Computed values

compound & space group & system & theory & remark & result & experimental value \\
\hline
trigonal Co2AlSn2 intermetallic & P-3m1 & (10-10) in-plane biaxial strain of -1% & hybrid DFT (HSE06) & - & calculated band gap 0.00 eV & - \\
trigonal Ca6SO2Br6 & P-31m & in the unit cell of Ca6SO2Cl6 & rVV10 & - & bulk modulus K 58 GPa & - \\
monoclinic Ag2ZnSiS2Te2 & C2 & - & PET-MAD-S 1.6 (machine-learned potential) & - & polycrystalline shear modulus in the Voigt-Reuss-Hill approximation 18.17 GPa; polycrystalline Young's modulus (Hill) 48.67 GPa; Voigt-Reuss-Hill Poisson ratio ν_VRH 0.340; isotropic aggregate VP 3.768 km/s; isotropic aggregate VS 1.857 km/s; Debye temperature from elastic constants 213.0 K & - \\
rhombohedral ordered Sn1.5GeSi0.5N4 & R3m & +1% axial strain in the [1-100] direction & PET-OMat-S (machine-learned potential) & - & strain energy 1.168 meV atom⁻¹; uniaxial stress (tension positive) 3.241 GPa & - \\
Pt5Ni3 & I-4m2 & - & EAM (force field) & - & polycrystalline shear modulus in the Voigt-Reuss-Hill approximation 63.93 GPa; polycrystalline Young's modulus (Hill) 175.9 GPa; second-order elastic constant C11 289.9 GPa; second-order elastic constant C12 210.1 GPa; second-order elastic constant C13 207.0 GPa; second-order elastic constant C33 287.1 GPa & - \\
orthorhombic ordered Cd0.6Zn0.4S0.4Te0.6 & Imm2 & - & DFT-LDA & - & heat of formation -0.50 eV atom⁻¹ & - \\
Ni2Ag2In5Bi & P3m1 & - & PET-OMat-S (machine-learned potential) & without LO-TO splitting & highest Γ-point phonon frequency 165 cm⁻¹ & - \\
orthorhombic ordered LaCuAl0.5In0.5Ga2 & Pmm2 & - & hybrid DFT (HSE06) & without LO-TO splitting & highest Γ-point phonon frequency 270 cm⁻¹ & - \\
tetragonal Co2PtPd intermetallic & P4/mmm & +1% axial strain in the [001] direction & DFT (r2SCAN) & - & average volume per atom 13.3 Å³ per atom & - \\
orthorhombic Co2PdSiO4 & Fmm2 & (001) in-plane biaxial strain of -3% & DFT (PBEsol) & - & net magnetic moment μ 0.74 μB per atom & - \\
tetragonal Ag9Cu intermetallic & P4/m & - & PET-OMAD-S (machine-learned potential) & - & average volume per atom 16.1 Å³ per atom & - \\
triclinic MnCoPd2Ni8 intermetallic & P-1 & (001) in-plane biaxial strain of +2.4% & hybrid DFT (HSE06) & - & electronic density of states near the Fermi level (within about 0.4 eV) 0.243 states/eV per atom; spin polarisation near the Fermi level -13.86 %; maximum spin magnetic moment on a single atom 4.059 μB & - \\
tetragonal vanadium nickel germanide (VNi7Ge2) & I4/mmm & at 2 gigapascals & DFT (PBEsol) & - & electronic density of states near the Fermi level (within about 0.2 eV) 0.438 states/eV per atom & - \\
tetragonal WFe2Pt intermetallic & I-4m2 & - & DFT-LDA & - & average volume per atom 12.5 Å³ per atom & - \\
Pd2Al3 & P63/mmc & - & PET-OMAD-S (machine-learned potential) & - & average volume per atom 16.8 Å³ per atom & - \\
cubic Mn2CoIn intermetallic & F-43m & - & DFT (PBEsol) & doubtful & heat of formation 0.15 eV atom⁻¹ & - \\
rhombohedral tantalum vanadium molybdenum oxide (TaV2MoO6) & R3 & +1.6% biaxial strain in (0001), no Poisson relaxation & PBEsol+U & - & electronic density of states near the Fermi level (within about 0.2 eV) 0.222 states/eV per atom; spin polarisation near the Fermi level -86.81 %; maximum spin magnetic moment on a single atom 1.823 μB & - \\
orthorhombic tantalum vanadium carbide (TaV2C2) & Immm & - & r2SCAN+rVV10 & doubtful: it includes the strain energy of another functional's geometry & heat of formation -0.66 eV atom⁻¹ & - \\
tetragonal osmium(VIII) oxide (OsO4) & I-42m & at 1 gigapascals & r2SCAN+D3(BJ) & - & average volume per atom 14.5 Å³ per atom & OsO4 (C2) at ambient pressure: volume 16.43 Å³/atom (diffraction) \\
triclinic C12H4F4I2O2 & P-1 & - & optPBE-vdW & doubtful: the cell isn't fully relaxed & average volume per atom 14.1 Å³ per atom & volume 14.75 Å³/atom (296 K, diffraction) \\
rhombohedral scandium titanium nitride (Sc3Ti5N8) & R-3m & - & DFT (PBEsol) & - & average volume per atom 9.9 Å³ per atom & - \\
trigonal Ga4AlBAs6 & P3m1 & - & DFT (r2SCAN) & doubtful: the gap is so narrow that the bands may be inverted & hole conductivity effective mass (directional harmonic mean) 0.130 m₀ & - \\
orthorhombic carbon disulphide (CS2) & Cmce & at 3 gigapascals & rVV10 & doubtful & average electron effective mass 0.96 m₀ & - \\
tetragonal Ca2PdGa3Al4 intermetallic & P-4m2 & - & vdW-DF3-opt1 & - & electronic density of states near the Fermi level (within about 0.2 eV) 0.326 states/eV per atom & - \\